HSE06 run on Ir4Co4Si3Ge (space group Pm) (remark: doubtful: it includes the strain energy of another functional's geometry) finished: heat of formation = -0.48 eV/atom
TPSS run on AsSe2 (space group C2/m, No. 12), under 2 GPa finished: calculated lowest direct bandgap = 0.886 eV
HSE06 run on MoO3 (space group Cmcm, No. 63), uniaxial ε_[100] = +2%, ε_⊥ = 0 finished: calculated lowest direct bandgap = 1.812 eV; vs observed: MoO3 (orthorhombic alpha-MoO3, Pnma): smallest direct gap 3.2 eV (nanostructure, diffuse reflectance spectroscopy)
MACE-MPA-0+D3(BJ) (machine-learned potential) run on K3ClBr2 (space group P-3m1, No. 164) finished: bulk elastic modulus = 17 GPa